DFT results

Calculations on Cs2PbO3 (Cmcm, No. 63) with HSE yield a calculated band gap of 2.88 eV.
Calculations on Cs2Au2ICl5 (Pmm2) with HSE yield a calculated band gap of 0.62 eV.
With r²SCANh, we obtain for Na2Li4MgBeAl2S8 (P1) (no spin) a calculated band gap of 5.10 eV.
With HSE, we obtain for Ba2InO3I (P4/nmm, No. 129) a calculated band gap of 2.97 eV.
With HSE, we obtain for MgCdS2 (F-43m, No. 216) a calculated band gap of 3.04 eV.
Calculations on AlRuO4 (C2/m, No. 12) with r²SCAN yield a calculated band gap of 0.20 eV.
Calculations on BiAu3I6 (R3) with HSE yield a calculated band gap of 2.57 eV.
With HSE, we obtain for CuHgSbSe2S (Cmc21) a calculated band gap of 1.23 eV.
Calculations on fergusonite lutetium orthoniobate with r²SCANh yield a calculated band gap of 5.03 eV.
With HSE, we obtain for InSeCl (indium selenochloride) (P-3m1, No. 164) a calculated band gap of 2.40 eV.
With HSE, we obtain for LiTiRuO4 (Imm2, No. 44) a calculated band gap of 1.79 eV.
With HSE, we obtain for ZnZrF6 (zinc fluorozirconate) (Fm-3m, No. 225) a calculated band gap of 8.86 eV.
With HSE, we obtain for KPaF6 (potassium hexafluoroprotactinate(V)) (P-31c, No. 163) a calculated band gap of 6.86 eV.
Calculations on LuInO3 (R3c) with r²SCAN yield a calculated band gap of 3.00 eV.
With DD-r²SCANH with spin-orbit coupling, we obtain for CaThF6 (P-6, No. 174) a calculated band gap of 12.57 eV.
With HSE, we obtain for Cs2KAgCl6 (Fm-3m, No. 225) a calculated band gap of 1.58 eV.
Calculations on Mg3FeH6 (P6_3/mmc, No. 194) with HSE yield a calculated band gap of 1.09 eV.
With r²SCAN+D4, we obtain for ZrOSe (P3m1) a calculated band gap of 0.92 eV.
Calculations on LiSiON (Iba2, No. 45) with r²SCAN yield a calculated band gap of 5.39 eV.
Calculations on K2PtTe (Cmcm, No. 63) with r²SCAN yield a calculated band gap of 0.57 eV.
With HSE, we obtain for Sr3GeO4(O2) (P-42m, No. 111) a calculated band gap of 3.81 eV.
With GW (G₀W₀@r²SCAN), we obtain for Sr2MgMoO6 (strontium magnesium molybdenum oxide) (I4/m, No. 87) a calculated band gap of 4.03 eV. As measured, it has a band gap of 2.7 eV (powder, diffuse reflectance).
Calculations on BaSO4 (barium sulphate) (Pnma, No. 62) with DD-RSH-CAM with spin-orbit coupling yield a calculated band gap of 10.65 eV.
Calculations on Ba2BiSbO6 (R-3, No. 148) with HSE yield a calculated band gap of 2.92 eV.